Within DFT-HSE06, Ca₂H₂O₂ClBr (#156) is found to have a volume per atom of 17 Å³/atom.

Within DFT (LDA), V2CP2 (C2/m) is found to have a volume per atom of 11 Å³/atom.

Co2FeAl (Fm-3m) (-1% biaxial strain in the (001) plane) was studied in r²SCAN+rVV10, where its volume per atom equals 11 Å³/atom.

Within PET-MAD-S 1.6 (machine-learned potential), CaHg₂Zn₂Te₅ (#160) is found to have a volume per atom of 34 Å³/atom.

Ca₄Rh₂NiPdZn₂ (#8) was studied in SevenNet-0 (machine-learned potential), where its volume per atom equals 21 Å³/atom.

Zr2SSe2Te (Pm) (+2.4% uniaxial strain along [001]) was studied in DFT (LDA), where its volume per atom equals 25 Å³/atom.

Within DFT (LDA), NbAs (#109) is found to have a volume per atom of 17 Å³/atom. Experiment gives it a volume of 17.39 Å³/atom (diffraction).

Within DFT-HSE06, MgCd₂PbSSe₃ (#6) is found to have a volume per atom of 29 Å³/atom.